DFT results

GaCrF₅ in Immm, No. 71 | PBEsol | DOS within ~0.2 eV of EF: 0.181 states/eV per atom | spin polarization near EF: 100 % | largest atomic spin magnetic moment: 3.670 μB
WO₂ in Pa3̄, No. 205 | vdW-DF-cx | DOS within ~0.4 eV of EF: 0.983 states/eV per atom
AlInCu in Amm2, No. 38, +1% uniaxial strain along [100] | CHGNet 0.3.0 (machine-learned potential) (remark: doubtful: it relaxed to a cell whose proportions differ from the given one's by over 8%) | volume per atom: 17.6 Å³ per atom
BaSrRuO4 in I4mm | PBEsol | DOS within ~0.2 eV of EF: 0.524 states/eV per atom
ZnLiPO₄ in I4̄, No. 82, +2% uniaxial strain along [001] | PBEsol | computed smallest valence-to-conduction band gap at the same k-point: 5.087 eV
YIn2GaO6 in R3, +2% uniaxial strain along [1-100], other dimensions held | PBE | ⟨dNN⟩: 2.094 Å | d_min(Ga–first shell): 1.982 Å | largest Ga–ligand distance in the first coordination shell: 2.173 Å
α-NaS in P-62m | AM05 | formation energy from the elements: -0.86 eV per atom; vs measured: formation enthalpy = -397 kJ/mol for Na2S2 (298 K)
Bi₃Sb in R3m, No. 160, +0.5% biaxial strain in the (0001) plane | PBEsol+D3(BJ) (remark: without LO-TO splitting) | highest phonon wavenumber at q = 0 (without LO–TO splitting): 131 cm-1
h-BN in P63/mmc, +1.6% uniaxial strain along [1-100] | LDA | electron effective mass: 0.51 mₑ
K₂GeSnBr₆ in P4/m, No. 83, at 4 GPa | PBE+D3 | volume per atom: 30.3 Å³ per atom
AlH₃ in R3̄c, No. 167 | PET-OMat-S+D3(BJ) (machine-learned potential) | bulk elastic modulus: 31 GPa; vs measured: bulk modulus = 47.9 GPa (298 K, DAC XRD compression)
Sc2GaAlSe6 in R3 | HSE06 | computed smallest valence-to-conduction band gap at the same k-point: 2.155 eV
alpha-AuTi | LDA | volume per atom: 15.9 Å³ per atom; vs measured: AuTi (Pm-3m): volume = 17.23 Å³/atom (diffraction)
Pb₂ZrBa₃O₉ in P3̄m1, No. 164 | MACE-MPA-0 (machine-learned potential) | lowest Γ-point phonon frequency excluding acoustic modes (imaginary reported as negative): -94.58 cm-1
MoSe₂, sheet, on the lattice of MoS2 | HSE06 | E_vac − E_VBM: 5.56 eV
Li₃SeS₂ in P4/mmm, No. 123 | PBE | volume per atom: 15.9 Å³ per atom
CoCs₃Br₅ in I4/mcm, No. 140, no spin | PBE (remark: doubtful) | cell parameter along the c axis: 15.03 Å; vs measured: CoCs3Br5 (tetragonal, I4/mcm): a = 9.62, c = 15.16 Å
δ-SnAu | PBE | volume per atom: 23.9 Å³ per atom; vs measured: volume = 22.35 Å³/atom (diffraction)
GaIn₅P₆ in Pm, No. 6 | PBE | electron effective mass: 0.07 mₑ
cuprite-type Ag₂O, +0.8% uniaxial strain along [110] | HSE03 | computed smallest valence-to-conduction band gap at the same k-point: 0.868 eV; vs measured: unstrained Ag2O (Pn-3m): band gap = 1.35 eV (approximate)
rutile ZnF2 in P42/mnm | PW91 | computed band gap: 3.63 eV; vs measured: band gap = 7.0 eV
HfO2 in Pca21 | LAK | hole eff. mass (directional harmonic avg.): 1.971 mₑ
cubic TiPbO₃, started as Pmmm | PBEsol | formation energy from the elements: -2.39 eV per atom; vs measured: TiPbO3 (tetragonal, P4mm): formation enthalpy = -1145.2 kJ/mol (298 K)
Pb₂SeS in P4/mmm, No. 123, +1.6% uniaxial strain along [001] | CHGNet 0.3.0 (machine-learned potential) | volume per atom: 28.7 Å³ per atom
Sn₈AuCu in C222, No. 21 | LDA | D_calc: 8.574 g/cm3 | ⟨dNN⟩: 2.746 Å | lattice constant a: 6.367 Å | length of lattice vector b: 11.55 Å | cell parameter along the c axis: 6.377 Å | ⟨d⟩ from the Cu site to its 8 NNs: 2.736 Å
ZnNi₄ in R3̄m, No. 166 | PBEsol (remark: doubtful) | magnetic moment: 0.33 μB/atom
beta′-AgZn in Pm3̄m, No. 221 | PBEsol | bulk elastic modulus: 116 GPa
CdBiSbTe4, sheet, on the lattice of MnBiSbTe4 | PBEsol | E_vac − E_VBM: 4.79 eV
Fe₃Y₂GeSi in Pmma, No. 51 | PBE | volume per atom: 17.5 Å³ per atom
CrTiN₂ in P3̄m1, No. 164, -0.5% biaxial strain in the (0001) plane | PET-OMat-S (machine-learned potential) | energy relative to the unstrained structure: 0.610 meV atom⁻¹ | average of the two in-plane principal stresses (tension taken as positive): -2.137 GPa
Mo2SSe3 in P3m1, +3.6% uniaxial strain along [0001], other dimensions held | PBE+D3(BJ) | hole eff. mass (directional harmonic avg.): 1.525 mₑ | energy relative to the unstrained structure: 3.602 meV atom⁻¹ | uniaxial tensile stress (negative in compression): 1.741 GPa
W2Mo2S7Se in Pm | rev-vdW-DF2 | electron effective mass: 0.62 mₑ